At the GGA-PBEsol level, rhombohedral In7P2AsSb4 in R3m shows a Voigt–Reuss–Hill shear modulus of 21.96 GPa, an E_VRH of 57.28 GPa, a c11 of 80.71 GPa, a c12 of 35.57 GPa, a c13 of 28.55 GPa and a c33 of 92.27 GPa.
At the HSE level, cubic Cs2SrCdCl6 in Fm-3m (remark: doubtful) shows a hole effective mass mh* harmonically averaged over directions of 1.899 mₑ.
According to PET-OMat-S (machine-learned potential), monoclinic NbMo3Pd8 in C2/m has a formation energy of -0.19 eV/atom.
According to r²SCAN, cubic VW in Fd-3m has a lowest optical phonon frequency at Γ (imaginary shown as negative) of 192.0 cm-1.
At the r2SCAN+D4 level, hexagonal Ca3BAsO3 in P63/mmc shows a lowest optical phonon frequency at Γ (imaginary shown as negative) of 83.26 cm-1, a relative permittivity εr (electronic contribution, averaged over directions) of 4.741, a static refractive index n(0) averaged over directions of 2.177 and a ne − no of -0.124.
At the PBEsol+DMFT level, orthorhombic MgTi2O4 in Cmcm shows a largest persistent d-electron local moment in the paramagnet of 0.213 Bohr magnetons, a largest equal-time local magnetic moment of any d shell of 1.341 Bohr magnetons and a quasiparticle mass enhancement of 1.435.
According to HSEsol, HfPt2 in I4/mmm (remark: without LO-TO splitting) has a maximum zone-center phonon frequency (no LO-TO splitting) of 161 cm-1.
According to r2SCAN+rVV10, TcNiPdSe6 in P312 has a V/N of 20.2 Å³ per atom.
According to r²SCAN, orthorhombic Cs2CaBrClI2 in Immm has an average distance from Br to its 2 nearest neighbors of 2.871 Å.
As measured, TaPt (phase not stated) has a band gap of 0 eV (a metal, no gap). At the HSE12 level, tetragonal TaPt in P4/mmm shows a calculated band gap Eg of 0.00 eV.
According to r2SCAN+D4, Fr2KBiH2F4 in I4/mmm (remark: without LO-TO splitting) has a maximum zone-center phonon frequency (no LO-TO splitting) of 1276 cm-1.
According to GGA-PBEsol, SrPt2ZnAl in I-4m2 has a c33 of 153.2 GPa, a c44 of 32.36 GPa, an isotropically averaged Drude plasma energy of 5.586 eV, a free-carrier plasma energy in the ab plane of 5.645 eV, a Drude plasma frequency for light polarized along c of 5.467 eV and a ρ0λ averaged over transport directions of 12.61 10⁻¹⁶ Ω m².
According to LDA, hexagonal ZrZnCu in P-6m2 has a formation energy of -0.29 eV/atom.
At the DD-RSH-CAM level, orthorhombic AlBN2 in Pmn21 ((100) plane strained biaxially by +3%, remaining dimensions unchanged) shows a calculated band gap Eg of 6.04 eV.
According to GGA-PBEsol, orthorhombic Ca2Ga2In in Immm has a bulk modulus K of 46 GPa.
Experimentally, unstrained LiO (P63/mmc) has a volume of 8.47 Å³/atom (diffraction). According to LDA, tetragonal dilithium peroxide (LiO) in P42/mnm ((001)-plane biaxial strain: -2%) has a V/N of 9.2 Å³ per atom.
According to r2SCAN+D4, SrInGaSe4 in I222 has a V/N of 27.8 Å³ per atom.
According to GGA-PBEsol, pyrochlore Lu2Ti2O7 in Fd-3m (+1% uniaxial strain along [001], other dimensions held) has a lowest optical phonon frequency at Γ (imaginary shown as negative) of -47.41 cm-1, a relative permittivity εr (electronic contribution, averaged over directions) of 6.096, a static refractive index n(0) averaged over directions of 2.469 and a ne − no of 0.009.
At the GGA-PBEsol level, rhombohedral SrPbS2 in R-3m shows a formation energy of -1.37 eV/atom.
According to HSE06+D3, trigonal Hf2SnS6 in P-3m1 (at p = 0.5 GPa) has a V/N of 22.4 Å³ per atom.
In the lab, unstrained CdGa2Se4 (I-4) shows a static permittivity of 8.2 (along c). At the GGA-PBEsol level, CdGa2Se4 in P-42m (on the lattice of CdGa2S4) shows a static εr of 11.0.
According to GGA-PBEsol, rhombohedral Ga2Al3As4P in R3m has a hole effective mass mh* harmonically averaged over directions of 0.183 mₑ, a Voigt–Reuss–Hill shear modulus of 42.30 GPa, an E_VRH of 106.6 GPa, a c11 of 138.4 GPa and a c12 of 46.15 GPa.
As measured, TiAl (L10 (γ), P4/mmm) has a formation enthalpy of -75.3 kJ/mol (298 K). According to GGA-PBEsol, monoclinic titanium monoaluminide (TiAl) in Cm has a formation energy of -0.31 eV/atom.
At the GGA-PBEsol level, ScTaMo4 in F-43m shows a resistivity ρ at 300 K of 14.3 μΩ·cm.